Calculated properties

GGA-PBEsol predicts that Ge3SiC2 (P3m1) (at 4 GPa) has a calculated energy gap of 0.00 eV.

HSE gives ordered Ga₀.₈Al₀.₂N (I4̄m2) (+1.5% biaxial strain in the (100) plane) a calculated energy gap of 2.94 eV. In experiments on Ga0.8Al0.2N (alloy, P63mc), the optical gap is 3.88 eV (film, 298 K, n-type, on sapphire, transmission cut-off near 320 nm, optical transmission).

GGA-PBE predicts that SrPbTi2O6 (P4/mmm) (-1.2% biaxial strain in the (001) plane) has a calculated smallest direct gap of 2.039 eV.

GGA-PBEsol gives CdSiMoO₆ (P312) (remark: without LO-TO splitting) a highest-frequency Γ mode without LO–TO splitting of 782 cm^-1.

GGA-PBE gives fluorite-type PtGa₂ (Fm3̄m) (-0.8% biaxial strain in the (001) plane) (remark: without LO-TO splitting) a highest-frequency Γ mode without LO–TO splitting of 167 cm^-1.

MACE-MPA-0 (machine-learned potential) gives Ti₄In₂CN (P3̄m1) an isotropic shear modulus μ (Hill approximation) of 81.41 GPa, a VRH Young's modulus of 205.5 GPa, an elastic stiffness c11 of 260.0 GPa, an elastic stiffness c12 of 94.56 GPa, an elastic stiffness c13 of 76.06 GPa and an elastic stiffness c33 of 282.2 GPa.

PET-MAD-S 1.6 (machine-learned potential) predicts that rock-salt SnTe (Fm-3m) has an isotropic shear modulus μ (Hill approximation) of 20.33 GPa, a VRH Young's modulus of 51.76 GPa, an elastic stiffness c11 of 100.7 GPa, an elastic stiffness c12 of 6.63 GPa, an elastic stiffness c44 of 10.67 GPa and a VRH Poisson's ratio of 0.273. As measured, SnTe (Fm-3m) has a shear modulus of 19.7 GPa (ultrasonic pulse echo), a Young's modulus of 51.2 GPa (ultrasonic pulse echo), a C11 of 112.5 GPa (298 K), a C12 of 7.5 GPa (298 K), a C44 of 11.72 GPa (298 K) and a Poisson's ratio of 0.267 (isotropic average of measured elastic constants).

r²SCAN gives Ta₂Ti₂Si₃Ge (Pm) (remark: doubtful: it includes the strain energy of another functional's geometry) an E_f of -0.33 eV per atom.

GGA-PBEsol predicts that ZrO₂ (P3₁21) (remark: without LO-TO splitting) has a highest-frequency Γ mode without LO–TO splitting of 922 cm^-1. Measurements on ZrO2 (monoclinic, P21/c) find a highest zone-centre phonon of 757 cm⁻¹ (highest Raman-active mode, Raman spectroscopy).

DFT-LDA predicts that MgCu₂O₃ (P4mm) (at 3 GPa) (remark: doubtful) has an average DOS within approximately ±0.4 eV of the Fermi level of 0.316 states/eV per atom.

GGA-PBEsol gives InGaAl2O6 (Cm) (+2.25% shear strain between [001] and [010]) an elastic strain energy of 0.574 meV per atom and a shear stress σs of 0.753 GPa.

rVV10 gives ordered W₀.₂₅Mo₀.₇₅Te₂ (Imm2) a directionally averaged hole effective mass (harmonic mean) of 1.437 m0, an isotropic shear modulus μ (Hill approximation) of 27.11 GPa, a VRH Young's modulus of 66.41 GPa and a VRH Poisson's ratio of 0.225.

mBJ predicts that InGa₂AlSb₄ (Pmm2) (-2.4% biaxial strain in the (001) plane, other dimensions held) has a calculated energy gap of 1.05 eV.

GGA-PBEsol gives VO (Pm3̄m) a calculated energy gap of 0.00 eV.

PET-OMat-S (machine-learned potential) gives IrPdNi₂Si₄ (Pm) an atomic volume of 13.6 Å³/atom.

PET-OMat-S (machine-learned potential) predicts that HfWO₅ (Pm) (remark: without LO-TO splitting) has a highest-frequency Γ mode without LO–TO splitting of 856 cm^-1.

BLYP predicts that Ni2AuGe (Fm-3m) has a calculated energy gap of 0.00 eV.

WC gives orthorhombic InS (remark: without LO-TO splitting) a highest-frequency Γ mode without LO–TO splitting of 309 cm^-1. Measurements on it find a highest zone-centre phonon of 317.6 cm⁻¹ (single crystal, 300 K, Raman scattering).

optB88-vdW gives Li₄TaBiV₂O₁₂ (R3) (+0.8% biaxial strain in the (0001) plane) (remark: doubtful: it includes the strain energy of another functional's geometry) an elastic strain energy of -1.322 meV per atom.

GFN1-xTB (tight binding) gives BAs (P6₃mc) (on the lattice of BP) an isotropic shear modulus μ (Hill approximation) of 149.9 GPa, a VRH Young's modulus of 372.2 GPa, an elastic stiffness c11 of 460.8 GPa, an elastic stiffness c12 of 145.4 GPa and an elastic stiffness c13 of 100.2 GPa. In experiments on unstrained BAs (cubic, F-43m), the Young's modulus is 388 GPa (single crystal). In experiments on unstrained BAs (zincblende, F-43m), the shear modulus is 128 GPa (single crystal, averaged).

DFT-LDA gives VNiSi (F4̄3m) (+4.5% biaxial strain in the (111) plane) a net magnetization of 0.31 μ_B/atom.

rVV10 gives B₂NP (P3̄m1) (at 3 GPa) an a-axis lattice constant of 2.624 Å, a unit-cell parameter c of 13.92 Å, a theoretical density of 2.665 g cm⁻³, a mean NN distance of 1.659 Å, a shortest N–neighbor distance in the first coordination shell of 1.515 Å and a distance from nitrogen to the furthest atom in its first coordination sphere of 1.515 Å.

GGA-PBE gives SnSi₂O₆ (C222) (remark: doubtful) a directionally averaged hole effective mass (harmonic mean) of 1.876 m0.

vdW-DF-C09 gives ordered ReS₁.₅Te₀.₅ (P3m1) a net magnetization of 0.00 μ_B/atom.